DFT results

## zinc-blende BP (F-43m)
PBE0 results
computed smallest direct gap: 5.043 eV
experimental value: BP (F-43m): smallest direct gap 4.25 eV (film, photo- and electroreflectance)

## HfNiGe (F-43m), on the lattice of HfNiSn
LDA results
computed smallest direct gap: 1.208 eV

## Ga2InP3 (I-4m2)
HSE06@PBE results
computed smallest direct gap: 2.008 eV

## rock-salt LiCl (Fm-3m)
PBEsol results
computed smallest direct gap: 6.373 eV
experimental value: band gap 9.4 eV (NaCl structure)

## SrSe (Fm-3m), on the lattice of BaSe
PBEsol results
computed smallest direct gap: 2.212 eV
experimental value: unstrained SrSe (NaCl structure, Fm-3m): smallest direct gap 4.47 eV (2 K, at X)

## GaBNP (P3m1), (0001) biaxial strain, ε∥ = +3.6%, ε⊥ = 0
GW (G₀W₀@PBE) results
computed smallest direct gap: 1.227 eV

## BeZnS2 (P3m1), (0001) biaxial strain, ε∥ = +3%, ε⊥ = 0
GW (G₀W₀@PBE) results
computed smallest direct gap: 4.464 eV

## BaMg2Sb2 (P-3m1)
PBEsol results
computed smallest direct gap: 1.525 eV

## wurtzite MgO, in the unit cell of ZnO
revPBE results
computed smallest direct gap: 3.471 eV
experimental value: unstrained MgO (rock-salt, Fm-3m): band gap 7.8 eV (approximate)

## CuAu-ordered InGaP2 (P-4m2)
LAK results
computed smallest direct gap: 1.635 eV
experimental value: Ga0.5In0.5P (alloy, F-43m): band gap 1.9 eV (298 K, direct, random alloy (disordered Ga/In))

## cassiterite (SnO2), under biaxial strain of +4.5% in the (001) plane
HSE06@PBE results
computed smallest direct gap: 2.323 eV
experimental value: SnO2 (P42/mnm): band gap 3.6 eV (n-type)

## CdZnSSe (P3m1)
HSE06@PBE results
computed smallest direct gap: 2.191 eV
experimental value: Cd0.5Zn0.5S0.5Se0.5 (wurtzite, P63mc): band gap 2.43 eV (film, 300 K, optical transmission)